DFT results

Formula; Symmetry; Case; Theory; Remark; Result; measured
Sn2PtS4Se2; P3m1, No. 156; at 4 GPa; optB88-vdW; -; mean atomic volume 21 Å^3/atom; -
HfSiC2; P63mc, No. 186; -; SevenNet-l3i5+D3(BJ) (machine-learned potential); -; "Hill-averaged shear modulus G_H 51.73 GPa; E_Hill 140.5 GPa; single-crystal elastic constant C11 274.6 GPa; single-crystal elastic constant C12 122.7 GPa; single-crystal elastic constant C13 105.8 GPa; single-crystal elastic constant C33 268.8 GPa"; -
La2CrAlO6; R-3, No. 148; -; rSCAN; -; "harmonic mean of the directional hole effective masses 2.783 m_e; largest local magnetic moment (spin contribution) 2.783 μ_B"; -
Sb2Se2Te; -; nanosheet, +1.5% uniaxial strain in its plane, at right angles to a shortest lattice vector; r²SCAN+D4; -; CBM depth below vacuum 4.8 eV; -
Sc2Al5BN8; P3m1, No. 156; -; PBE; -; calculated minimum direct band gap 2.711 eV; -
Ti2WN3; Immm, No. 71; -; LAK; -; D(E) averaged from about 0.2 eV below to about 0.2 eV above E_F 0.416 states/eV per atom; -
TaNbAsP; Imm2, No. 44; -; PBE; -; "D(E) averaged from about 0.2 eV below to about 0.2 eV above E_F 0.160 states/eV per atom; average v_F 3.521 10⁵ m/s"; -
ZrP; Fm-3m; at 5 GPa; r2SCAN; without LO-TO splitting; highest Γ-point phonon frequency 334 cm⁻¹; -
Y5InN6; P2/m, No. 10; -; r2SCAN; -; harmonic mean of the directional hole effective masses 0.452 m_e; -
ordered Cs0.5Na1.5S; C2/m, No. 12; -; PBE+D4; doubtful; harmonic mean of the directional hole effective masses 3.784 m_e; -
B2AlN3; P3m1, No. 156; -; PET-OMAD-S (machine-learned potential); -; mean atomic volume 7 Å^3/atom; -
PdIrGe; P4/nmm, No. 129; on the lattice of PdNiGe; PBEsol; -; calculated bandgap 0.0 eV; -
Ba3HfSn2O9; P4/mmm, No. 123; -1% uniaxial strain along [110]; HSE06@PBE; -; calculated minimum direct band gap 3.539 eV; -
ordered InP0.6As0.4; R3m, No. 160; -; PET-OMat-S (machine-learned potential); -; heat of formation -0.2 eV atom⁻¹; -
ordered ZnSe0.4Te0.6; Cm, No. 8; -; WC; -; harmonic mean of the directional hole effective masses 0.204 m_e; -
Fe9PtNi2; P4/mmm, No. 123; -; PBEsol; -; "unit-cell parameter a 3.907 Å; c-axis lattice parameter 9.090 Å; ρ 9.752 g/cm^3; mean nearest-neighbour (NN) spacing 2.446 Å"; -
orthorhombic MnNiGe; Pnma, No. 62; +3.6% uniaxial strain along [010], other dimensions held; optB88-vdW; -; magnetization M 1.0 Bohr magnetons per atom; -
CoPt; Pm-3m, No. 221; -; SevenNet-l3i5 (machine-learned potential); doubtful: the cell is unstable against strain in DFT; "single-crystal elastic constant C11 153.1 GPa; single-crystal elastic constant C12 234.0 GPa; single-crystal elastic constant C44 152.9 GPa"; -
In8Te2Se5S; Pm, No. 6; -; MACE-MPA-0+D3(BJ) (machine-learned potential); -; lowest zone-center optical phonon frequency (negative if imaginary) 15.51 cm⁻¹; -
AgBP2S6; -; sheet; PBEsol+D3; doubtful: it relaxed to a cell whose proportions differ from the given one's by over 8%; E_vac − E_VBM 5.4 eV; -
NaLiTa2O6; R3, No. 146; -1% biaxial strain in the (10-10) plane; PBE; -; "c-axis lattice parameter 13.76 Å; ρ 7.033 g/cm^3; mean nearest-neighbour (NN) spacing 1.994 Å; shortest bond length from Li to its first coordination sphere 2.190 Å; longest Li–neighbour distance in the first coordination sphere 2.266 Å; perpendicular strain ε_⊥ along the (10-10) normal 0.543 %"; -
rhombohedral Bi; R-3m; -1.5% biaxial strain in the (0001) plane; LDA; -; mean atomic volume 33 Å^3/atom; unstrained Bi (R-3m): volume = 35.39 Å³/atom (diffraction)
Cr3Ta3C4; P-3m1, No. 164; at 5 GPa; PET-OMat-S (machine-learned potential); -; mean atomic volume 11 Å^3/atom; -
LuAl3O6; R3; -1.6% uniaxial strain along [1-100]; AM05; -; calculated bandgap 4.8 eV; -